DFT results

Compound, Space group, System, Method, Result, observed
YCuOTe, P4/nmm, element: Cu, "PET-OMAD, harmonic (on a structure that the potential relaxed and DFT didn't)", "lowest Γ-point optical phonon frequency from a machine-learned potential (negative if imaginary) 56 cm⁻¹; highest zone-centre mode wavenumber from an ML force field neglecting LO/TO splitting 482 cm⁻¹; lowest vibrational wavenumber among modes that double the unit cell (machine-learned force field, negative when imaginary) -34 cm⁻¹; largest imaginary phonon frequency from a machine-learning potential (given as negative, 0 if none) -34 cm⁻¹; MLIP maximum phonon frequency 550 cm⁻¹", -
D022 TlPd3, -, -, "a learned potential, harmonic, on a structure that the potential relaxed and DFT didn't", "lowest Γ-point optical phonon frequency from a machine-learned potential (negative if imaginary) 122 cm⁻¹; highest zone-centre mode wavenumber from an ML force field neglecting LO/TO splitting 200 cm⁻¹; lowest vibrational wavenumber among modes that double the unit cell (machine-learned force field, negative when imaginary) 56 cm⁻¹; largest imaginary phonon frequency from a machine-learning potential (given as negative, 0 if none) 0 cm⁻¹; MLIP maximum phonon frequency 203 cm⁻¹; average phonon frequency from a machine-learning interatomic potential 126 cm⁻¹", -
NiYCaH5, I4mm, element: H, "a learned potential, harmonic, on a structure that the potential relaxed and DFT didn't", "lowest Γ-point optical phonon frequency from a machine-learned potential (negative if imaginary) 137 cm⁻¹; highest zone-centre mode wavenumber from an ML force field neglecting LO/TO splitting 1645 cm⁻¹; lowest vibrational wavenumber among modes that double the unit cell (machine-learned force field, negative when imaginary) 74 cm⁻¹; largest imaginary phonon frequency from a machine-learning potential (given as negative, 0 if none) 0 cm⁻¹; MLIP maximum phonon frequency 1649 cm⁻¹; average phonon frequency from a machine-learning interatomic potential 670 cm⁻¹", -
Ba3GeO, R-3c, element: Ba, "PET-OMAD, harmonic, on a structure that the potential relaxed and DFT didn't", "lowest Γ-point optical phonon frequency from a machine-learned potential (negative if imaginary) 9 cm⁻¹; highest zone-centre mode wavenumber from an ML force field neglecting LO/TO splitting 280 cm⁻¹; lowest vibrational wavenumber among modes that double the unit cell (machine-learned force field, negative when imaginary) 24 cm⁻¹; largest imaginary phonon frequency from a machine-learning potential (given as negative, 0 if none) 0 cm⁻¹; MLIP maximum phonon frequency 297 cm⁻¹; average phonon frequency from a machine-learning interatomic potential 110 cm⁻¹", -
BaPt3Sb, I4mm, element: Sb, "a learned potential, harmonic, on a structure that the potential relaxed and DFT didn't", "lowest Γ-point optical phonon frequency from a machine-learned potential (negative if imaginary) 42 cm⁻¹; highest zone-centre mode wavenumber from an ML force field neglecting LO/TO splitting 217 cm⁻¹; lowest vibrational wavenumber among modes that double the unit cell (machine-learned force field, negative when imaginary) -23 cm⁻¹; largest imaginary phonon frequency from a machine-learning potential (given as negative, 0 if none) -23 cm⁻¹; MLIP maximum phonon frequency 222 cm⁻¹", -
WTeO6, P21/c, element: Te, "a learned potential, harmonic, on a structure that the potential relaxed and DFT didn't", "lowest Γ-point optical phonon frequency from a machine-learned potential (negative if imaginary) 65 cm⁻¹; highest zone-centre mode wavenumber from an ML force field neglecting LO/TO splitting 1007 cm⁻¹; lowest vibrational wavenumber among modes that double the unit cell (machine-learned force field, negative when imaginary) 53 cm⁻¹; largest imaginary phonon frequency from a machine-learning potential (given as negative, 0 if none) 0 cm⁻¹; MLIP maximum phonon frequency 1014 cm⁻¹; average phonon frequency from a machine-learning interatomic potential 417 cm⁻¹", -
IrLi4, I41/amd, element: Li, "a learned potential, harmonic, on a structure that the potential relaxed and DFT didn't", "lowest Γ-point optical phonon frequency from a machine-learned potential (negative if imaginary) -95 cm⁻¹; highest zone-centre mode wavenumber from an ML force field neglecting LO/TO splitting 478 cm⁻¹; lowest vibrational wavenumber among modes that double the unit cell (machine-learned force field, negative when imaginary) -93 cm⁻¹; largest imaginary phonon frequency from a machine-learning potential (given as negative, 0 if none) -95 cm⁻¹; MLIP maximum phonon frequency 478 cm⁻¹", -
NaK2P, Cmcm, element: Na, "PET-OMAD, harmonic (on a structure that the potential relaxed and DFT didn't)", "lowest Γ-point optical phonon frequency from a machine-learned potential (negative if imaginary) 67 cm⁻¹; highest zone-centre mode wavenumber from an ML force field neglecting LO/TO splitting 295 cm⁻¹; lowest vibrational wavenumber among modes that double the unit cell (machine-learned force field, negative when imaginary) 31 cm⁻¹; largest imaginary phonon frequency from a machine-learning potential (given as negative, 0 if none) 0 cm⁻¹; MLIP maximum phonon frequency 302 cm⁻¹; average phonon frequency from a machine-learning interatomic potential 118 cm⁻¹", -
BiPd, Cmcm, -, "a learned potential, harmonic, on a structure that the potential relaxed and DFT didn't", "lowest Γ-point optical phonon frequency from a machine-learned potential (negative if imaginary) 57 cm⁻¹; highest zone-centre mode wavenumber from an ML force field neglecting LO/TO splitting 145 cm⁻¹; lowest vibrational wavenumber among modes that double the unit cell (machine-learned force field, negative when imaginary) -47 cm⁻¹; largest imaginary phonon frequency from a machine-learning potential (given as negative, 0 if none) -47 cm⁻¹; MLIP maximum phonon frequency 149 cm⁻¹", -
CuKRb2Si4, Ama2, -, "a learned potential, harmonic, on a structure that the potential relaxed and DFT didn't", "lowest Γ-point optical phonon frequency from a machine-learned potential (negative if imaginary) 22 cm⁻¹; highest zone-centre mode wavenumber from an ML force field neglecting LO/TO splitting 492 cm⁻¹; lowest vibrational wavenumber among modes that double the unit cell (machine-learned force field, negative when imaginary) -29 cm⁻¹; largest imaginary phonon frequency from a machine-learning potential (given as negative, 0 if none) -29 cm⁻¹; MLIP maximum phonon frequency 493 cm⁻¹", -
K6CdTe4, R3m, -, "a learned potential, harmonic, on a structure that the potential relaxed and DFT didn't", "lowest Γ-point optical phonon frequency from a machine-learned potential (negative if imaginary) -40 cm⁻¹; highest zone-centre mode wavenumber from an ML force field neglecting LO/TO splitting 163 cm⁻¹; lowest vibrational wavenumber among modes that double the unit cell (machine-learned force field, negative when imaginary) -43 cm⁻¹; largest imaginary phonon frequency from a machine-learning potential (given as negative, 0 if none) -43 cm⁻¹; MLIP maximum phonon frequency 173 cm⁻¹", -
K4Te3, R-3m, -, "a learned potential, harmonic, on a structure that the potential relaxed and DFT didn't", "lowest Γ-point optical phonon frequency from a machine-learned potential (negative if imaginary) 34 cm⁻¹; highest zone-centre mode wavenumber from an ML force field neglecting LO/TO splitting 132 cm⁻¹; lowest vibrational wavenumber among modes that double the unit cell (machine-learned force field, negative when imaginary) 21 cm⁻¹; largest imaginary phonon frequency from a machine-learning potential (given as negative, 0 if none) 0 cm⁻¹; MLIP maximum phonon frequency 156 cm⁻¹; average phonon frequency from a machine-learning interatomic potential 93 cm⁻¹", -
HCl (hydrogen chloride), P63/m, -, "a learned potential, harmonic, on a structure that the potential relaxed and DFT didn't", "lowest Γ-point optical phonon frequency from a machine-learned potential (negative if imaginary) 38 cm⁻¹; highest zone-centre mode wavenumber from an ML force field neglecting LO/TO splitting 2904 cm⁻¹; lowest vibrational wavenumber among modes that double the unit cell (machine-learned force field, negative when imaginary) -58 cm⁻¹; largest imaginary phonon frequency from a machine-learning potential (given as negative, 0 if none) -122 cm⁻¹; MLIP maximum phonon frequency 2917 cm⁻¹", "HCl (Cmc21): highest zone-centre phonon 2748 cm⁻¹ (77 K, vibrational spectroscopy)"
orthorhombic molybdenum digermanide, -, element: Ge, "a learned potential, harmonic, on a structure that the potential relaxed and DFT didn't", "lowest Γ-point optical phonon frequency from a machine-learned potential (negative if imaginary) 114 cm⁻¹; highest zone-centre mode wavenumber from an ML force field neglecting LO/TO splitting 303 cm⁻¹; lowest vibrational wavenumber among modes that double the unit cell (machine-learned force field, negative when imaginary) 71 cm⁻¹; largest imaginary phonon frequency from a machine-learning potential (given as negative, 0 if none) 0 cm⁻¹; MLIP maximum phonon frequency 325 cm⁻¹; average phonon frequency from a machine-learning interatomic potential 205 cm⁻¹", -
BiCaBaH, P-6m2, element: Ba, "a learned potential, harmonic, on a structure that the potential relaxed and DFT didn't", "lowest Γ-point optical phonon frequency from a machine-learned potential (negative if imaginary) 56 cm⁻¹; highest zone-centre mode wavenumber from an ML force field neglecting LO/TO splitting 795 cm⁻¹; lowest vibrational wavenumber among modes that double the unit cell (machine-learned force field, negative when imaginary) 37 cm⁻¹; largest imaginary phonon frequency from a machine-learning potential (given as negative, 0 if none) 0 cm⁻¹; MLIP maximum phonon frequency 942 cm⁻¹; average phonon frequency from a machine-learning interatomic potential 246 cm⁻¹", -
NBrO2F6, C2/m, -, "a learned potential, harmonic, on a structure that the potential relaxed and DFT didn't", "lowest Γ-point optical phonon frequency from a machine-learned potential (negative if imaginary) 41 cm⁻¹; highest zone-centre mode wavenumber from an ML force field neglecting LO/TO splitting 2437 cm⁻¹; lowest vibrational wavenumber among modes that double the unit cell (machine-learned force field, negative when imaginary) 31 cm⁻¹; largest imaginary phonon frequency from a machine-learning potential (given as negative, 0 if none) 0 cm⁻¹; MLIP maximum phonon frequency 2448 cm⁻¹; average phonon frequency from a machine-learning interatomic potential 366 cm⁻¹", -
Al2Na5KF12, R3, -, "a learned potential, harmonic, on a structure that the potential relaxed and DFT didn't", "lowest Γ-point optical phonon frequency from a machine-learned potential (negative if imaginary) 67 cm⁻¹; highest zone-centre mode wavenumber from an ML force field neglecting LO/TO splitting 687 cm⁻¹; lowest vibrational wavenumber among modes that double the unit cell (machine-learned force field, negative when imaginary) 47 cm⁻¹; largest imaginary phonon frequency from a machine-learning potential (given as negative, 0 if none) 0 cm⁻¹; MLIP maximum phonon frequency 692 cm⁻¹; average phonon frequency from a machine-learning interatomic potential 285 cm⁻¹", -
PdRh3NiY, P-6m2, element: Y, "a learned potential, harmonic, on a structure that the potential relaxed and DFT didn't", "lowest Γ-point optical phonon frequency from a machine-learned potential (negative if imaginary) 22 cm⁻¹; highest zone-centre mode wavenumber from an ML force field neglecting LO/TO splitting 307 cm⁻¹; lowest vibrational wavenumber among modes that double the unit cell (machine-learned force field, negative when imaginary) -17 cm⁻¹; largest imaginary phonon frequency from a machine-learning potential (given as negative, 0 if none) -17 cm⁻¹; MLIP maximum phonon frequency 333 cm⁻¹", -
CsKTe, P4/nmm, element: Cs, "PET-MAD, harmonic (on a structure that the potential relaxed and DFT didn't)", "lowest Γ-point optical phonon frequency from a machine-learned potential (negative if imaginary) 38 cm⁻¹; highest zone-centre mode wavenumber from an ML force field neglecting LO/TO splitting 138 cm⁻¹; lowest vibrational wavenumber among modes that double the unit cell (machine-learned force field, negative when imaginary) 18 cm⁻¹; largest imaginary phonon frequency from a machine-learning potential (given as negative, 0 if none) 0 cm⁻¹; MLIP maximum phonon frequency 157 cm⁻¹; average phonon frequency from a machine-learning interatomic potential 74 cm⁻¹", -
ordered RhSn0.5Ge0.5, Pmmn, -, "a learned potential, harmonic, on a structure that the potential relaxed and DFT didn't", "lowest Γ-point optical phonon frequency from a machine-learned potential (negative if imaginary) 48 cm⁻¹; highest zone-centre mode wavenumber from an ML force field neglecting LO/TO splitting 263 cm⁻¹; lowest vibrational wavenumber among modes that double the unit cell (machine-learned force field, negative when imaginary) -52 cm⁻¹; largest imaginary phonon frequency from a machine-learning potential (given as negative, 0 if none) -52 cm⁻¹; MLIP maximum phonon frequency 286 cm⁻¹", -
SrLiSb, P63/mmc, element: Sr, "PET-MAD, harmonic (on a structure that the potential relaxed and DFT didn't)", "lowest Γ-point optical phonon frequency from a machine-learned potential (negative if imaginary) 80 cm⁻¹; highest zone-centre mode wavenumber from an ML force field neglecting LO/TO splitting 358 cm⁻¹; lowest vibrational wavenumber among modes that double the unit cell (machine-learned force field, negative when imaginary) -11 cm⁻¹; MLIP maximum phonon frequency 377 cm⁻¹", -
NiMgGe, Pnma, element: Ge, "a learned potential, harmonic, on a structure that the potential relaxed and DFT didn't", "lowest Γ-point optical phonon frequency from a machine-learned potential (negative if imaginary) 85 cm⁻¹; highest zone-centre mode wavenumber from an ML force field neglecting LO/TO splitting 285 cm⁻¹; lowest vibrational wavenumber among modes that double the unit cell (machine-learned force field, negative when imaginary) 59 cm⁻¹; largest imaginary phonon frequency from a machine-learning potential (given as negative, 0 if none) 0 cm⁻¹; MLIP maximum phonon frequency 303 cm⁻¹; average phonon frequency from a machine-learning interatomic potential 186 cm⁻¹", -
LiBF4 (lithium tetrafluoroborate), Cmcm, -, "a learned potential, harmonic, on a structure that the potential relaxed and DFT didn't", "lowest Γ-point optical phonon frequency from a machine-learned potential (negative if imaginary) 105 cm⁻¹; highest zone-centre mode wavenumber from an ML force field neglecting LO/TO splitting 1198 cm⁻¹; lowest vibrational wavenumber among modes that double the unit cell (machine-learned force field, negative when imaginary) 72 cm⁻¹; largest imaginary phonon frequency from a machine-learning potential (given as negative, 0 if none) 0 cm⁻¹; MLIP maximum phonon frequency 1233 cm⁻¹; average phonon frequency from a machine-learning interatomic potential 454 cm⁻¹", -
Sn2Ni4La, I4/mcm, element: Sn, "PET-MAD, harmonic, on a structure that the potential relaxed and DFT didn't", "lowest Γ-point optical phonon frequency from a machine-learned potential (negative if imaginary) 56 cm⁻¹; highest zone-centre mode wavenumber from an ML force field neglecting LO/TO splitting 246 cm⁻¹; lowest vibrational wavenumber among modes that double the unit cell (machine-learned force field, negative when imaginary) -33 cm⁻¹; largest imaginary phonon frequency from a machine-learning potential (given as negative, 0 if none) -33 cm⁻¹; MLIP maximum phonon frequency 248 cm⁻¹", -